Relaxed structures from a DFT study of Ni on Y's site in Y3Al5O12 (Ia-3d)

They can include metastable forms and reference structures, such as a clean host or a free molecule. Learned potentials proposed many of the starting structures, and made any amorphous part.

A periodic cell (Al20NiO48Y11, charge -1, atomic moments summing to 1.9 μB), relaxed in r2SCAN with forces of up to 0.11 eV/Å left:
80
Lattice="6.0052 6.0052 -6.0052 6.0052 6.0052 6.0052 6.0052 -6.0052 -6.0052" pbc="T T T"
O 11.627 0.665 -10.299
Al 10.615 0.01 -9.039
Al 9.018 2.99 -9.019
Al 14.999 2.991 -9.003
O 13.218 2.408 -8.597
O 9.415 1.197 -8.421
Al 11.993 3.016 -7.495
O 8.419 3.334 -7.238
O 7.793 -0.382 -6.617
O 6.619 -4.209 -6.419
O 11.394 1.799 -6.366
O 12.612 4.222 -6.362
Al 9.008 -1.519 -6.015
Y 9.01 1.486 -6.008
Al 9.006 4.492 -6.031
Y 15.032 4.512 -5.999
Al 6.029 5.997 -5.992
O 6.593 1.769 -5.682
O 7.786 5.624 -5.57
O 10.242 -0.388 -5.446
O 13.804 6.365 -5.389
O 8.394 -2.64 -4.792
O 14.417 2.66 -4.78
O 9.612 3.373 -4.806
Y 6.011 -3.073 -4.51
Al 5.994 2.97 -4.524
Y 11.998 3.014 -4.498
O 6.378 -0.597 -4.222
O 12.373 0.611 -4.22
O 11.605 5.406 -4.213
O 8.679 1.177 -3.634
O 15.428 4.796 -3.587
O 9.279 7.2 -3.551
O 4.769 2.378 -3.388
O 7.216 3.409 -3.395
O 13.226 8.393 -3.382
Y 4.506 -0.003 -3.004
Al 7.514 0 -3.014
Y 10.509 -0.01 -3.013
Al 3.014 3.007 -2.995
Al 8.969 3.025 -3.019
Al 10.43 5.979 -3
Y 13.521 6 -3.003
O 4.794 -2.4 -2.644
O 10.781 2.437 -2.642
O 13.227 3.624 -2.64
Ni 7.623 6.337 -2.578
O 8.637 -1.227 -2.401
O 2.626 1.211 -2.403
O 9.268 4.807 -2.369
O 6.388 0.598 -1.792
O 5.79 5.46 -1.832
O 11.612 6.577 -1.804
Y 6.04 3.04 -1.547
Al 12.005 3.018 -1.51
Y 12.009 9.005 -1.517
O 8.403 2.615 -1.208
O 3.617 3.363 -1.219
O 9.625 8.645 -1.205
O 4.236 -0.386 -0.621
O 10.218 0.364 -0.631
O 7.806 6.437 -0.552
O 11.399 4.211 -0.363
Al 5.998 0.005 -0.002
Y 2.97 1.458 0.028
Al 9.017 1.495 0.002
Y 8.999 4.508 -0.033
Al 6.019 6.016 -0.018
Al 12.005 5.99 -0.01
Al 9.043 7.532 0.035
O 5.4 1.782 0.358
O 6.621 4.222 0.365
O 11.397 10.205 0.362
O 10.229 6.369 0.611
O 9.596 2.648 1.205
Al 6.008 2.993 1.482
O 8.636 4.788 2.404
O 4.78 3.578 2.613
Al 7.501 6.001 3.003
O 6.343 5.373 4.181

A periodic cell (Al20NiO48Y11, charge +1), relaxed in r2SCAN with forces of up to 0.26 eV/Å left:
80
Lattice="6.0052 6.0052 -6.0052 6.0052 6.0052 6.0052 6.0052 -6.0052 -6.0052" pbc="T T T"
O 11.692 0.675 -10.288
Al 10.637 0.035 -9.049
Al 9.024 2.977 -9.012
O 13.201 2.285 -8.552
O 9.435 1.191 -8.412
Al 11.955 2.998 -7.466
O 8.426 3.332 -7.24
O 7.783 -0.399 -6.606
O 6.618 -4.198 -6.43
O 12.604 4.215 -6.369
O 11.376 1.79 -6.336
Al 9.004 -1.533 -6.01
Al 11.994 0.023 -5.998
Y 8.992 1.481 -6.004
Al 9.006 4.491 -6.03
Y 15.038 4.531 -5.982
Al 6.048 5.989 -6.012
Al 11.993 6.002 -6.002
O 6.579 1.763 -5.684
O 7.798 5.636 -5.562
O 10.247 -0.4 -5.469
O 13.794 6.366 -5.386
O 8.409 -2.678 -4.77
O 14.42 2.667 -4.783
O 9.587 3.379 -4.788
Y 6.013 -3.043 -4.546
Al 5.981 2.968 -4.528
Y 11.988 3.029 -4.495
O 6.373 -0.615 -4.226
O 12.407 0.598 -4.244
O 11.564 5.402 -4.2
O 8.688 1.152 -3.635
O 15.471 4.806 -3.576
O 4.76 2.365 -3.394
O 7.2 3.378 -3.389
O 9.177 7.171 -3.407
O 13.231 8.398 -3.388
Al 9.018 -2.974 -2.978
Y 4.505 -0.006 -2.999
Al 7.505 -0.004 -3.018
Y 10.52 -0.01 -2.997
Al 3.021 3.013 -2.999
Al 8.928 2.977 -3.04
Al 10.429 5.962 -2.968
Y 13.532 5.997 -3
O 4.82 -2.41 -2.659
O 10.753 2.495 -2.643
O 13.232 3.628 -2.649
Ni 7.677 6.418 -2.5
O 8.611 -1.245 -2.404
O 2.627 1.211 -2.4
O 9.076 4.926 -2.367
O 5.957 5.583 -1.888
O 6.391 0.609 -1.789
O 11.601 6.569 -1.801
Y 6.049 2.968 -1.558
Al 12.005 3.029 -1.518
Y 12.027 9.018 -1.51
O 8.417 2.627 -1.208
O 3.641 3.379 -1.228
O 9.64 8.678 -1.206
O 4.235 -0.391 -0.632
O 10.231 0.366 -0.62
O 7.822 6.502 -0.628
O 11.364 4.221 -0.385
Y 2.953 1.455 -0.062
Al 9.015 1.489 -0.001
Y 8.994 4.48 0.026
Al 12.002 5.991 -0.012
Al 9.103 7.576 0.042
O 6.615 4.239 0.333
O 5.373 1.772 0.382
O 11.408 10.219 0.365
O 10.206 6.354 0.616
O 9.614 2.626 1.212
Al 6.012 3 1.474
O 8.64 4.775 2.394
O 4.776 3.57 2.609
Al 7.513 5.994 3.004
O 6.354 5.377 4.177

A periodic cell (Al20NiO48Y11, charge +1, atomic moments summing to 3.7 μB), relaxed in r2SCAN with forces of up to 0.13 eV/Å left:
80
Lattice="6.0052 6.0052 -6.0052 6.0052 6.0052 6.0052 6.0052 -6.0052 -6.0052" pbc="T T T"
O 11.81 0.62 -10.16
Al 10.594 -0.006 -9.014
Al 9.028 2.981 -9.017
O 13.237 2.361 -8.58
O 9.424 1.192 -8.422
Al 11.989 2.997 -7.484
O 8.425 3.335 -7.237
O 7.784 -0.375 -6.622
O 6.612 -4.219 -6.381
O 11.39 1.78 -6.363
O 12.604 4.217 -6.368
Al 9.001 -1.507 -6.013
Y 9.007 1.48 -6.022
Al 9.042 4.464 -6.032
Y 15.016 4.507 -5.997
Al 6.011 6.001 -5.998
O 6.59 1.772 -5.672
O 7.77 5.583 -5.538
O 10.238 -0.384 -5.434
O 13.792 6.37 -5.4
O 8.394 -2.632 -4.785
O 14.422 2.642 -4.793
O 9.618 3.366 -4.787
Y 6.027 -2.997 -4.506
Al 5.972 2.979 -4.545
Y 12.012 3.015 -4.501
O 6.37 -0.602 -4.23
O 12.387 0.6 -4.224
O 11.591 5.407 -4.212
O 8.641 1.202 -3.618
O 15.435 4.798 -3.604
O 9.223 7.173 -3.592
O 4.797 2.388 -3.374
O 7.246 3.469 -3.426
O 13.235 8.393 -3.381
Y 4.503 -0.005 -3.011
Al 7.496 -0.007 -3.006
Y 10.511 -0.006 -3.011
Al 3.015 3.008 -3.003
Al 9.007 3.01 -3.009
Al 10.426 6.002 -3.011
Y 13.513 6 -3.01
Al 9.007 9.005 -2.999
Ni 7.506 6.316 -2.701
O 4.813 -2.403 -2.642
O 10.785 2.43 -2.634
O 13.233 3.611 -2.639
O 8.634 -1.22 -2.403
O 2.636 1.218 -2.397
O 9.217 4.848 -2.385
O 6.375 0.607 -1.789
O 5.794 5.419 -1.839
O 11.597 6.593 -1.812
Y 6.024 3.005 -1.5
Al 12.016 3.008 -1.503
Y 12.014 8.995 -1.523
O 8.405 2.627 -1.218
O 3.625 3.379 -1.22
O 9.632 8.653 -1.225
O 4.214 -0.37 -0.617
O 10.238 0.37 -0.571
O 7.783 6.436 -0.643
O 11.386 4.216 -0.381
Al 5.995 0.002 0.003
Y 2.987 1.504 -0.001
Al 9.006 1.5 0.004
Y 8.99 4.506 0.003
Al 6.01 6.011 -0.006
Al 11.992 5.998 -0.023
Al 9.033 7.532 -0.009
O 5.385 1.785 0.373
O 6.623 4.225 0.368
O 11.405 10.229 0.363
O 10.204 6.369 0.598
O 9.632 2.624 1.212
Al 6.014 2.996 1.491
O 8.645 4.779 2.399
O 4.779 3.577 2.616
Al 7.521 6.005 2.994
O 6.376 5.393 4.204

A periodic cell (Al20NiO48Y11, charge +3), relaxed in r2SCAN with forces of up to 0.31 eV/Å left:
80
Lattice="6.0052 6.0052 -6.0052 6.0052 6.0052 6.0052 6.0052 -6.0052 -6.0052" pbc="T T T"
O 11.911 0.605 -10.12
Al 10.567 0.019 -9.072
Al 9.013 -2.978 -8.972
Al 14.993 2.996 -8.993
O 9.409 1.193 -8.453
O 13.157 2.348 -8.527
Al 11.904 3.024 -7.454
O 8.439 3.307 -7.246
O 7.775 -0.409 -6.619
O 6.606 -4.213 -6.374
O 12.61 4.204 -6.357
O 11.356 1.794 -6.331
Al 8.995 -1.541 -5.998
Al 11.983 0.017 -5.989
Y 8.987 1.466 -6.033
Al 9.008 4.456 -6.018
Y 14.986 4.535 -6.032
Al 11.989 5.984 -5.999
O 6.594 1.744 -5.704
O 7.785 5.595 -5.65
O 10.227 -0.399 -5.422
O 13.774 6.376 -5.405
O 8.385 -2.681 -4.769
O 14.484 2.645 -4.795
Al 5.545 2.733 -4.79
O 9.529 3.342 -4.727
Y 6.023 -2.995 -4.525
Y 12.065 2.991 -4.502
O 12.435 0.598 -4.277
O 6.345 -0.619 -4.239
O 11.559 5.406 -4.219
O 8.601 1.212 -3.603
O 15.445 4.788 -3.619
O 9.038 7.098 -3.438
O 13.236 8.396 -3.416
O 4.869 2.404 -3.283
Y 10.518 -0.084 -3.051
Y 4.491 -0.062 -2.951
Al 7.476 -0.024 -3.017
Al 9.202 2.817 -2.978
Al 10.421 6.036 -3.037
Y 13.506 5.995 -3.019
Al 15.022 8.974 -3.021
O 7.918 4.715 -2.846
O 4.785 -2.398 -2.662
O 10.882 2.317 -2.642
O 13.246 3.621 -2.642
Ni 7.317 6.463 -2.621
O 8.611 -1.242 -2.424
O 2.646 1.219 -2.406
O 9.338 4.679 -2.361
O 6.378 0.602 -1.782
O 5.784 5.579 -1.842
O 11.573 6.585 -1.826
Y 12.08 9.04 -1.588
Y 6.045 2.931 -1.461
Al 12.047 2.999 -1.501
O 8.414 2.601 -1.275
O 3.65 3.379 -1.216
O 9.638 8.67 -1.231
O 7.81 6.423 -0.75
O 4.241 -0.422 -0.613
O 10.258 0.357 -0.541
O 11.337 4.215 -0.421
Al 11.994 5.961 -0.051
Al 9.009 7.543 -0.056
Al 0.062 -0.033 -0.034
Y 2.929 1.431 -0.023
Al 9.009 1.479 -0.007
Y 8.983 4.486 0.072
O 6.608 4.222 0.328
O 5.368 1.778 0.36
O 11.381 10.2 0.351
O 10.217 6.451 0.615
O 9.629 2.614 1.192
Al 6.005 2.991 1.472
O 8.637 4.773 2.375
O 4.76 3.525 2.595
Al 7.521 6.005 2.987
O 6.328 5.371 4.133

A periodic cell (Al20NiO48Y11, charge +3, atomic moments summing to 3.7 μB), relaxed in r2SCAN with forces of up to 0.35 eV/Å left:
80
Lattice="6.0052 6.0052 -6.0052 6.0052 6.0052 6.0052 6.0052 -6.0052 -6.0052" pbc="T T T"
O 11.79 0.63 -10.137
Al 8.996 -2.984 -8.974
Al 10.557 -0.03 -9.018
Al 9.024 2.966 -9.02
O 13.195 2.436 -8.59
O 9.406 1.184 -8.428
Al 11.951 3.019 -7.484
O 8.428 3.327 -7.234
O 7.776 -0.397 -6.62
O 11.389 1.773 -6.374
O 12.592 4.213 -6.355
O 6.623 -4.234 -6.346
Al 8.998 -1.52 -6.004
Y 9.006 1.463 -6.041
Al 9.047 4.418 -6
Y 14.96 4.528 -6.044
Al 11.993 5.997 -5.997
Al 17.973 6.001 -5.988
O 6.592 1.751 -5.688
O 7.725 5.516 -5.518
O 10.232 -0.395 -5.421
O 13.773 6.391 -5.412
O 8.399 -2.651 -4.783
O 14.46 2.639 -4.797
Al 5.498 2.716 -4.798
O 9.573 3.31 -4.736
Y 6.012 -2.98 -4.501
Y 12.068 2.964 -4.513
O 12.416 0.572 -4.258
O 6.339 -0.614 -4.235
O 11.592 5.405 -4.224
O 8.608 1.197 -3.606
O 15.408 4.78 -3.615
O 9.153 7.149 -3.537
O 13.238 8.392 -3.39
O 4.844 2.4 -3.28
Al 10.471 6.089 -3.067
Al 8.987 -2.992 -2.996
Y 10.522 -0.083 -3.045
Al 7.473 -0.025 -3.008
Al 9.217 2.784 -2.984
O 8.015 4.684 -2.977
Y 13.515 5.99 -3.016
Y 4.499 -0.048 -2.943
Ni 7.355 6.469 -2.755
O 4.774 -2.392 -2.643
O 10.89 2.295 -2.632
O 13.237 3.606 -2.637
O 9.377 4.671 -2.477
O 8.631 -1.218 -2.416
O 2.643 1.22 -2.395
O 6.367 0.598 -1.775
O 5.727 5.384 -1.831
O 11.588 6.594 -1.819
Y 12.072 9.024 -1.557
Y 6.014 2.975 -1.456
Al 12.052 2.981 -1.489
O 8.418 2.638 -1.293
O 3.621 3.361 -1.204
O 9.63 8.657 -1.235
O 7.784 6.409 -0.728
O 4.192 -0.391 -0.579
O 10.223 0.371 -0.569
O 11.339 4.211 -0.424
Al 8.976 7.531 -0.063
Y 2.97 1.49 -0.005
Al 8.992 1.506 -0.014
Al 5.998 5.996 -0.024
Al 11.995 5.965 -0.047
Y 8.971 4.507 0.083
O 5.363 1.792 0.37
O 6.636 4.207 0.356
O 11.344 10.201 0.365
O 10.215 6.461 0.613
O 9.612 2.631 1.193
Al 6.018 2.993 1.487
O 8.638 4.781 2.386
O 4.789 3.565 2.617
Al 7.524 6.014 2.994
O 6.394 5.395 4.225

A periodic cell (Al20NiO48Y11, charge +3, atomic moments summing to 1.7 μB), relaxed in r2SCAN with forces of up to 0.18 eV/Å left:
80
Lattice="6.0052 6.0052 -6.0052 6.0052 6.0052 6.0052 6.0052 -6.0052 -6.0052" pbc="T T T"
O 11.893 0.595 -10.189
Al 9.028 -2.98 -9.006
Al 10.63 0.018 -9.047
Al 9.034 2.976 -9.03
O 13.195 2.297 -8.53
O 9.457 1.193 -8.425
Al 11.936 3 -7.452
O 8.449 3.321 -7.248
O 7.781 -0.383 -6.617
O 6.604 -4.22 -6.391
O 12.588 4.219 -6.364
O 11.386 1.773 -6.332
Al 9.116 4.422 -6.062
Al 8.994 -1.512 -5.998
Al 11.994 0.014 -5.971
Y 9 1.47 -6.032
Y 14.996 4.52 -5.991
Al 11.994 6.01 -5.987
O 6.565 1.762 -5.688
O 7.735 5.514 -5.692
O 10.232 -0.385 -5.424
O 13.778 6.368 -5.389
O 8.405 -2.665 -4.768
O 14.434 2.65 -4.788
O 9.632 3.363 -4.779
Al 5.895 2.951 -4.589
Y 6.02 -2.992 -4.529
Y 12.032 3.019 -4.486
O 6.368 -0.614 -4.234
O 12.406 0.587 -4.224
O 11.558 5.405 -4.197
O 8.61 1.219 -3.61
O 15.471 4.812 -3.601
O 7.269 3.317 -3.495
O 9.103 7.146 -3.464
O 4.793 2.39 -3.36
O 13.241 8.395 -3.388
Al 9.026 -2.964 -2.988
Y 4.502 -0.01 -3.012
Al 7.473 -0.011 -3.002
Y 10.513 0.005 -2.999
Al 9.048 3.002 -2.999
Al 10.399 5.968 -2.985
Y 13.521 6.003 -3.006
O 4.819 -2.391 -2.648
O 10.789 2.434 -2.629
O 13.249 3.625 -2.64
Ni 7.542 6.444 -2.545
O 8.616 -1.22 -2.414
O 2.642 1.232 -2.397
O 9.085 4.864 -2.413
O 5.934 5.538 -1.873
O 6.37 0.61 -1.776
O 11.569 6.587 -1.809
Y 6.038 2.938 -1.492
Al 12.029 3.018 -1.509
Y 12.026 8.988 -1.535
O 8.412 2.628 -1.223
O 3.646 3.392 -1.211
O 9.636 8.678 -1.232
O 7.827 6.49 -0.688
O 4.216 -0.354 -0.609
O 10.224 0.376 -0.589
O 11.37 4.215 -0.393
Y 2.968 1.51 -0.073
Al 11.96 0.011 -0.005
Al 8.989 1.497 0.006
Y 8.996 4.483 0.023
Al 11.991 5.983 -0.025
Al 9.091 7.57 0.007
O 6.612 4.242 0.338
O 5.364 1.792 0.388
O 11.382 10.235 0.352
O 10.2 6.363 0.611
O 9.646 2.61 1.207
Al 6.021 3.01 1.489
O 8.648 4.771 2.388
O 4.787 3.59 2.618
Al 7.547 6.008 2.991
O 6.411 5.404 4.224

A periodic cell (Al20NiO48Y11, charge -3), relaxed in r2SCAN with forces of up to 0.16 eV/Å left:
80
Lattice="6.0052 6.0052 -6.0052 6.0052 6.0052 6.0052 6.0052 -6.0052 -6.0052" pbc="T T T"
O 11.637 0.557 -10.276
Al 10.601 -0.037 -8.992
O 13.272 2.748 -8.536
O 9.415 1.193 -8.448
Al 11.988 3.079 -7.469
O 8.433 3.292 -7.256
O 7.814 -0.362 -6.626
O 6.574 -4.23 -6.454
O 11.397 1.817 -6.379
O 12.587 4.256 -6.293
Al 9.033 4.469 -6.08
Al 9.042 -1.494 -6.027
Al 6.009 -0.013 -5.994
Y 9.021 1.483 -6.006
Y 15.023 4.514 -5.995
O 6.608 1.78 -5.664
O 7.749 5.534 -5.749
O 10.234 -0.358 -5.381
O 13.803 6.38 -5.379
O 8.441 -2.551 -4.775
O 14.411 2.664 -4.781
O 9.622 3.377 -4.819
Y 6.11 -3.11 -4.455
Al 6.005 2.983 -4.51
Y 11.997 3.004 -4.485
O 6.393 -0.562 -4.205
O 12.358 0.636 -4.208
O 11.603 5.447 -4.194
Ni 7.495 6.684 -3.658
O 8.662 1.206 -3.639
O 15.394 4.782 -3.59
O 9.374 7.271 -3.558
O 4.771 2.391 -3.381
O 7.222 3.433 -3.379
O 13.222 8.384 -3.376
Al 9.01 -2.97 -2.977
Y 4.5 -0.002 -2.999
Al 7.527 0.012 -2.991
Y 10.51 0.023 -3.021
Al 2.998 2.992 -2.986
Al 8.979 3.043 -3.005
Al 10.416 5.991 -2.964
Y 13.51 6.007 -3.001
O 4.769 -2.389 -2.624
O 10.786 2.38 -2.642
O 13.204 3.626 -2.639
O 2.612 1.206 -2.438
O 8.709 -1.141 -2.35
O 9.475 4.692 -2.313
O 6.383 0.585 -1.779
O 11.627 6.595 -1.779
O 5.539 5.318 -1.689
Al 11.977 3.026 -1.506
Y 6.016 3.078 -1.527
Y 12.003 9.001 -1.509
O 8.388 2.601 -1.205
O 3.558 3.327 -1.207
O 9.642 8.652 -1.181
O 4.242 -0.377 -0.614
O 10.22 0.373 -0.591
O 7.792 6.385 -0.433
O 11.454 4.214 -0.324
Y 8.998 4.535 -0.073
Al 5.985 0.03 0.021
Al 9.014 1.506 0.015
Al 6.035 6.01 -0.038
Al 9.008 7.516 0.021
Y 2.896 1.449 0.114
O 5.408 1.799 0.356
O 6.628 4.209 0.402
O 11.377 10.19 0.359
O 10.243 6.388 0.614
O 9.604 2.65 1.206
Al 6.001 2.99 1.498
O 8.63 4.783 2.42
O 4.793 3.594 2.63
Al 9.028 2.983 2.975
Al 7.485 5.995 2.992
O 6.304 5.355 4.146
Al 6.006 5.981 5.975

A periodic cell (Al20NiO48Y11, charge -3, atomic moments summing to 1.7 μB), relaxed in r2SCAN with forces of up to 0.19 eV/Å left:
80
Lattice="6.0052 6.0052 -6.0052 6.0052 6.0052 6.0052 6.0052 -6.0052 -6.0052" pbc="T T T"
O 11.607 0.622 -10.261
Al 9.001 -2.994 -9.001
Al 10.587 -0.017 -8.98
O 13.255 2.476 -8.623
O 9.419 1.223 -8.433
Al 12.017 3.007 -7.511
O 8.427 3.381 -7.233
O 7.8 -0.377 -6.609
O 6.593 -4.222 -6.417
O 11.408 1.796 -6.395
O 12.595 4.229 -6.378
Al 9.028 -1.493 -6.015
Al 6.009 -0.004 -6.009
Y 9.016 1.502 -6.011
Al 9.003 4.51 -6.008
Y 15.012 4.505 -5.988
O 6.591 1.772 -5.637
O 7.764 5.62 -5.474
O 10.231 -0.377 -5.384
O 13.792 6.387 -5.399
O 8.421 -2.588 -4.782
O 14.426 2.645 -4.773
O 9.61 3.393 -4.795
Y 6.04 -3.036 -4.514
Al 6.001 2.983 -4.5
Y 11.994 3.004 -4.495
O 6.381 -0.592 -4.212
O 12.372 0.61 -4.197
O 11.599 5.432 -4.222
Ni 7.506 6.667 -3.664
O 8.652 1.195 -3.609
O 15.407 4.796 -3.584
O 9.409 7.258 -3.625
O 4.768 2.396 -3.37
O 7.225 3.438 -3.378
O 13.235 8.404 -3.396
Al 3.017 -3.004 -3.017
Y 4.497 0.008 -3.009
Al 7.512 0.005 -2.997
Y 10.515 0.014 -3.017
Al 8.984 3.03 -3.002
Al 10.428 5.977 -2.983
Y 13.505 6.016 -2.996
Al 9.023 9.018 -2.987
O 4.802 -2.393 -2.644
O 10.786 2.381 -2.617
O 13.216 3.612 -2.622
O 8.642 -1.208 -2.385
O 2.626 1.215 -2.407
O 9.453 4.704 -2.33
O 6.366 0.583 -1.789
O 11.605 6.587 -1.786
O 5.557 5.338 -1.702
Al 11.99 3.017 -1.505
Y 6.032 3.097 -1.533
Y 12.02 8.987 -1.506
O 8.386 2.607 -1.204
O 3.572 3.351 -1.212
O 9.615 8.63 -1.2
O 4.209 -0.36 -0.608
O 10.217 0.375 -0.591
O 7.789 6.386 -0.436
O 11.438 4.218 -0.342
Y 8.982 4.542 -0.089
Al 5.992 0.014 0.005
Y 2.968 1.507 0.033
Al 9.008 1.51 0.014
Al 6.03 6.008 -0.027
Al 9.011 7.508 0.023
Al 11.998 11.995 -0.01
O 5.406 1.801 0.337
O 6.627 4.21 0.393
O 11.402 10.209 0.382
O 10.245 6.38 0.614
O 9.608 2.662 1.202
Al 6.005 2.991 1.489
O 8.647 4.793 2.417
O 4.796 3.595 2.622
Al 7.505 6.003 2.999
O 6.377 5.392 4.212

A periodic cell (Al20NiO48Y11, charge -2, atomic moments summing to 1 μB), relaxed in r2SCAN with forces of up to 0.17 eV/Å left:
80
Lattice="6.0052 6.0052 -6.0052 6.0052 6.0052 6.0052 6.0052 -6.0052 -6.0052" pbc="T T T"
O 11.605 0.62 -10.257
Al 9.004 -2.996 -9.001
Al 10.582 -0.016 -8.979
O 13.257 2.478 -8.614
O 9.399 1.216 -8.421
Al 12.016 3.007 -7.504
O 8.414 3.356 -7.223
O 7.81 -0.356 -6.624
O 6.589 -4.223 -6.425
O 11.395 1.802 -6.374
O 12.605 4.222 -6.357
Al 9.029 -1.488 -6.018
Y 9.019 1.498 -6.005
Al 9.002 4.503 -6.008
Y 15.017 4.511 -5.994
O 6.605 1.781 -5.664
O 7.761 5.612 -5.478
O 10.224 -0.36 -5.372
O 13.798 6.374 -5.388
O 8.424 -2.581 -4.783
O 14.413 2.665 -4.782
O 9.623 3.373 -4.802
Y 6.044 -3.039 -4.508
Al 6.003 2.983 -4.508
Y 11.999 3.005 -4.497
O 6.387 -0.585 -4.216
O 12.352 0.623 -4.19
O 11.62 5.421 -4.217
Ni 7.506 6.663 -3.66
O 8.667 1.19 -3.624
O 15.393 4.801 -3.594
O 9.412 7.256 -3.621
O 4.767 2.397 -3.38
O 7.228 3.432 -3.386
O 13.225 8.393 -3.37
Al 3.019 -3.002 -3.016
Y 4.5 0.007 -3.008
Al 7.517 0.006 -2.999
Y 10.51 0.009 -3.01
Al 8.984 3.033 -2.999
Al 10.437 5.978 -2.985
Y 13.511 6.012 -3.006
Al 9.018 9.013 -2.992
O 4.799 -2.397 -2.635
O 10.795 2.372 -2.639
O 13.208 3.624 -2.643
O 8.655 -1.203 -2.375
O 2.62 1.217 -2.414
O 9.468 4.701 -2.332
O 6.371 0.579 -1.788
O 11.63 6.599 -1.796
O 5.545 5.338 -1.696
Al 11.989 3.018 -1.512
Y 6.033 3.097 -1.538
Y 12.008 8.998 -1.505
O 8.39 2.603 -1.205
O 3.566 3.352 -1.214
O 9.627 8.647 -1.195
O 4.21 -0.367 -0.604
O 10.215 0.366 -0.598
O 7.785 6.392 -0.428
O 11.446 4.22 -0.347
Y 8.982 4.544 -0.091
Al 5.989 0.015 0.002
Y 2.964 1.502 0.038
Al 9.01 1.507 0.016
Al 6.03 6.004 -0.027
Al 12.013 6.001 -0.005
Al 9.011 7.514 0.022
Al 12.001 12.001 -0.004
O 5.41 1.8 0.342
O 6.624 4.21 0.402
O 11.391 10.205 0.364
O 10.247 6.387 0.608
O 9.602 2.662 1.204
Al 6.004 2.989 1.497
O 8.64 4.791 2.425
O 4.798 3.602 2.638
Al 7.497 6.003 2.999
O 6.358 5.379 4.206

A periodic cell (Al20NiO48Y11, atomic moments summing to 1 μB), relaxed in r2SCAN with forces of up to 0.12 eV/Å left:
80
Lattice="6.0052 6.0052 -6.0052 6.0052 6.0052 6.0052 6.0052 -6.0052 -6.0052" pbc="T T T"
O 11.604 0.688 -10.346
Al 10.649 0.029 -9.055
Al 9.024 2.979 -9.015
Al 15.011 3.014 -8.989
O 13.214 2.271 -8.576
O 9.436 1.193 -8.413
Al 11.982 2.984 -7.485
O 8.427 3.332 -7.243
O 7.79 -0.397 -6.604
O 6.611 -4.201 -6.452
O 12.612 4.209 -6.379
O 11.38 1.793 -6.343
Al 9.009 -1.531 -6.004
Al 12.032 0.023 -6.008
Y 9.003 1.481 -6.01
Al 8.999 4.493 -6.033
Y 15.037 4.521 -5.989
Al 6.024 5.996 -6.008
O 6.589 1.765 -5.685
O 7.786 5.638 -5.579
O 10.254 -0.399 -5.462
O 13.802 6.366 -5.392
O 8.403 -2.678 -4.78
O 14.422 2.677 -4.768
O 9.59 3.381 -4.797
Y 5.997 -3.082 -4.54
Al 5.981 2.966 -4.531
Y 12 3.022 -4.499
O 6.378 -0.613 -4.225
O 12.37 0.616 -4.207
O 11.59 5.396 -4.211
O 8.685 1.157 -3.631
O 15.46 4.804 -3.573
O 9.226 7.173 -3.462
O 4.764 2.369 -3.388
O 7.201 3.388 -3.398
O 13.229 8.389 -3.384
Y 4.512 -0.008 -3.006
Al 7.506 -0.007 -3.017
Y 10.509 -0.023 -3.016
Al 3.024 3.02 -2.997
Al 8.933 2.996 -3.04
Al 10.453 5.962 -2.984
Y 13.546 5.999 -3
O 4.822 -2.417 -2.657
O 10.751 2.515 -2.648
O 13.234 3.635 -2.643
Ni 7.742 6.392 -2.528
O 8.609 -1.253 -2.408
O 2.627 1.213 -2.399
O 9.125 4.913 -2.379
O 5.923 5.546 -1.88
O 6.393 0.607 -1.789
O 11.613 6.565 -1.802
Y 6.049 3.016 -1.554
Al 12.001 3.04 -1.523
Y 12.027 9.005 -1.512
O 8.411 2.641 -1.213
O 3.633 3.374 -1.222
O 9.622 8.649 -1.2
O 10.207 0.367 -0.668
O 4.235 -0.392 -0.629
O 7.817 6.464 -0.515
O 11.367 4.219 -0.376
Al 5.995 -0.003 -0.007
Y 2.949 1.455 -0.048
Al 9.016 1.498 -0.011
Y 8.976 4.51 0.023
Al 12.007 5.987 -0.004
Al 9.07 7.552 0.065
O 5.377 1.768 0.373
O 6.608 4.223 0.358
O 11.393 10.207 0.355
O 10.234 6.366 0.622
O 9.59 2.645 1.205
Al 6.009 2.985 1.479
O 8.64 4.785 2.405
O 4.772 3.552 2.614
Al 7.503 6 3.009
O 6.341 5.364 4.175
